Formula & Symmetry & System & Theory & Remark & Result & lab value \\
\hline
ZrGe$_2$Si$_3$N$_8$ & Imm2 & - & RS-DDH & - & calculated widest gap near the Fermi level 3.141 eV; calculated gap between filled and empty levels 3.141 eV & - \\
Lu$_2$TiSiO$_7$ & Cm & sulfur-on-oxygen substitution (site 3 of 5), 1 of 21 replaced & DFT-HSE06 & - & calculated widest gap near the Fermi level 4.550 eV; calculated gap between filled and empty levels 4.550 eV & - \\
BaHfS$_3$ (barium hafnium sulfide) & Cmmm & - & RS-DDH & - & calculated widest gap near the Fermi level 1.657 eV; calculated gap between filled and empty levels 1.657 eV & - \\
BeZn$_4$S$_5$ & I$\bar{4}$m2 & - & r2SCAN-L & - & calculated widest gap near the Fermi level 2.818 eV; calculated gap between filled and empty levels 2.818 eV & - \\
Na4Ag2PSb & Amm2 & neutral Sb vacancy, 32-atom cell & vdW-DF3-opt1 & - & calculated widest gap near the Fermi level 0.548 eV; calculated gap between filled and empty levels 0.000 eV & - \\
CsCaHF$_2$ & P4/mmm & bismuth-on-calcium substitution, 1 of 6 replaced & optB88-vdW & - & calculated widest gap near the Fermi level 1.565 eV; calculated gap between filled and empty levels 0.500 eV & - \\
rhombohedral barium titanate & R3m & - & DD-RSH-CAM & - & calculated widest gap near the Fermi level 5.261 eV; calculated gap between filled and empty levels 5.261 eV & BaTiO3 (perovskite): band gap 3.2 eV (approximate, undoped) \\
CdZn$_7$Se$_2$Te$_6$ & Pmm2 & neutral missing zinc atom (site 2 of 5), 32-atom simulation cell & r2SCAN+D3(BJ) & - & calculated widest gap near the Fermi level 1.501 eV; calculated gap between filled and empty levels 0.000 eV & - \\
InGaSe$_3$ & Cc & neutral gallium-on-indium antisite defect, 30-atom simulation cell & DFT-HSE06 & - & calculated widest gap near the Fermi level 1.830 eV; calculated gap between filled and empty levels 1.830 eV & - \\
NaBiTi2O6 & P4mm & Ge substituting for Bi, 1 in 4 & DFT-HSE06 & - & calculated widest gap near the Fermi level 2.044 eV; calculated gap between filled and empty levels 2.044 eV; net spin moment of the cell 1 μB; largest spin moment on one atom 0.201 μB & undoped Bi0.5Na0.5TiO3 (rhombohedral perovskite, R3c): band gap 3.3 eV \\
MgCd$_2$Zn$_3$S$_6$ & Cm & lithium-on-zinc substitution (site 1 of 3), 1 of 9 replaced & DFT-HSE06 & doubtful: the k-mesh, or the interpolation on it, may be too coarse & calculated widest gap near the Fermi level 3.001 eV & - \\
CsSnSb & P63mc & Si substituting for Sb, 1 in 8 & PBE0 & doubtful & calculated widest gap near the Fermi level 0.316 eV; calculated gap between filled and empty levels 0.316 eV & - \\
InAl4P2As3 & I-4m2 & Ti substituting for In, 1 in 5 & GW (G0W0@r2SCAN) & doubtful & calculated widest gap near the Fermi level 1.333 eV & - \\
Ba3InSe4Br & Fmmm & S substituting for Br, 1 in 4 & DFT-HSE06 & doubtful: a missing or small moment may come from starting with too little spin, or none & calculated widest gap near the Fermi level 3.248 eV; calculated gap between filled and empty levels 0.000 eV & - \\
Ga4Al3P3As4 & Cm & - & DFT-HSE06 & - & calculated widest gap near the Fermi level 2.080 eV; calculated gap between filled and empty levels 2.080 eV & - \\
BaSr$_2$CrF$_8$ & P$\bar{1}$ & neutral barium-on-strontium antisite defect, 36-atom simulation cell & HLE16 & doubtful & calculated widest gap near the Fermi level 3.658 eV & - \\